Q: What does SevenNet-0 (machine-learned potential) give for hexagonal Ta2TiB6 [P6/mmm]?
A: The volume is 9.1 Å³/atom.

Task: estimate the DFT (r2SCAN) result for monoclinic Au2CdSnS3Se [Cm].
Answer: volume 25.3 Å³/atom

Q: What does DFT (PBEsol) give for chalcopyrite CuBS2?
A: The volume is 13.8 Å³/atom.

Q: What does optPBE-vdW give for orthorhombic ScCdSn [Cmcm]?
A: The volume is 23.0 Å³/atom.

Q: What does PET-OMat-S+D3(BJ) (machine-learned potential) give for rhombohedral ScInAl2N4 [R-3m] (P = 2.5 GPa)?
A: The volume is 10.0 Å³/atom.

Task: estimate the r2SCAN+rVV10 result for ScHfCo4 [F-43m].
Answer: volume 12.9 Å³/atom

Task: estimate the PET-OMAD-S (machine-learned potential) result for tetragonal Na2MgZnSb2 [P-4m2].
Answer: volume 26.0 Å³/atom

Task: estimate the AM05 result for tetragonal TiIrRhSn [I-4m2].
Answer: volume 15.3 Å³/atom

Task: estimate the r2SCAN+SOC result for BiCu2Sn4 [R-3m].
Answer: volume 24.2 Å³/atom

Q: What does rVV10 give for hexagonal BCl3 [P63/m] (P = 4 GPa)?
A: The volume is 20.0 Å³/atom.
In experiments on BCl3 (P63/m) at ambient pressure, the volume is 26.21 Å³/atom (diffraction).

Task: estimate the hybrid DFT (HSE06) result for V5Sn [Cmmm].
Answer: volume 14.2 Å³/atom

Task: estimate the hybrid DFT (HSE06) result for orthorhombic Tl3VSe2S2 [Fmm2].
Answer: volume 29.2 Å³/atom

Task: estimate the DFT (PBEsol) result for tetragonal La4Y4BiSb3 [I4mm].
Answer: volume 30.4 Å³/atom

Task: estimate the HSE06+D3(BJ) result for rhombohedral As4Te3 [R-3m] (P = 1.5 GPa).
Answer: volume 23.4 Å³/atom

Q: What does DFT (PBEsol) give for tetragonal ScCuOS [P4/nmm]?
A: The volume is 13.2 Å³/atom.

Task: estimate the SevenNet-l3i5 (machine-learned potential) result for hexagonal Gd2Cu2GeSn [P-6m2].
Answer: volume 21.2 Å³/atom